First-principles data

With DFT (r2SCAN), we obtain for hexagonal Re4Os2PdC in P-6m2 a mean atomic volume of 13.3 Å3/atom.

With DFT (r2SCAN), we obtain for orthorhombic Tl3AsO4 in Imm2 a mean atomic volume of 19.6 Å3/atom.

With DFT-PBE, we obtain for tetragonal TcSi2 in I4/mmm a mean atomic volume of 13.2 Å3/atom.

Calculations on rhombohedral CoSc7Cl12 in R-3 with DFT (r2SCAN) yield a mean atomic volume of 23.4 Å3/atom.

Calculations on rhombohedral PtTe in R-3m with rev-vdW-DF2 yield a mean atomic volume of 24.4 Å3/atom. As measured, it has a volume of 22.65 Å³/atom (diffraction).

Calculations on trigonal Be2AlB2 in P-3m1 with DFT (r2SCAN) yield a mean atomic volume of 9.4 Å3/atom.

With r2SCAN+rVV10, we obtain for tetragonal Zr2SiSb3 in P4/nmm a mean atomic volume of 22.3 Å3/atom.

With DFT (r2SCAN), we obtain for hexagonal ThCl3 in P6_3/m (spin-paired calculation) a mean atomic volume of 26.9 Å3/atom.